First-principles data

Crystal, Symmetry, Functional, E_f [eV/atom], measured
ZnAl3HfN5, R3m, r2SCAN+rVV10, -1.41, -
Ca-In compound Ca2In, Pnma, r2SCAN+rVV10, -0.47, -
cubic perovskite CsSnF3, -, r2SCAN, -2.58, -
SiCH2Cl2, Cc, r2SCAN+rVV10, -0.80, -
thallium fluoride TlF, Pmmn, r2SCAN+rVV10, -1.87, "TlF (Pbcm): formation enthalpy = -324.7 kJ/mol, or -1.683 eV/atom (298 K)"
YPd2Zn3, P6/mmm, r2SCAN, -0.67, -
Os-Rh-Ir compound Os6RhIr, P-6m2, r2SCAN, 0.01, -
CsKCl2F2, I4mm, r2SCAN, -1.99, -
thallium copper oxide TlCuO, I-4m2, r2SCAN, -0.58, -
thallium telluride Tl4Te3, I-43d, r2SCAN+rVV10, -0.27, -
LiAgTe, P4/nmm, r2SCAN+rVV10, -0.61, -
cesium hafnium chloride Cs2HfCl6, P-3m1, r2SCAN, -2.34, -
BiSbTe3, R3m, HSE06+D3, -0.19, -
sodium copper oxide NaCuO2, C2/m, r2SCAN+rVV10, -1.19, -
SrAlSi3, I4mm, PBEsol, -0.21, -
BaSn2(BO3)2, P-3, r2SCAN, -2.34, -
Th2AsON, P3m1, r2SCAN+rVV10, -2.57, -
Sn3SeS2, Ama2, r2SCAN, -0.46, -
neodymium rhenium osmium boride NdReOsB2, Fdd2, r2SCAN, -0.36, -
magnesium titanium boride Mg2TiB6, P6/mmm, r2SCAN, -0.47, -
KNa2B3O6, C2/c, r2SCAN, -2.43, -
cinnabar-type HgSe, P3221, r2SCAN+rVV10, -0.25, "HgSe (sphalerite, F-43m): formation enthalpy = -58.6 kJ/mol"
trigonal kalsilite (KAlSiO4), -, r2SCAN, -3.02, KAlSiO4 (kaliophilite): formation enthalpy = -2121.9 kJ/mol (298.15 K)
sodium tantalum oxide NaTaO3, R3c, r2SCAN, -2.90, "NaTaO3 (orthorhombic perovskite, Pnma): formation enthalpy = -1378 kJ/mol (powder, 298 K, oxide melt solution calorimetry with thermochemical cycle)"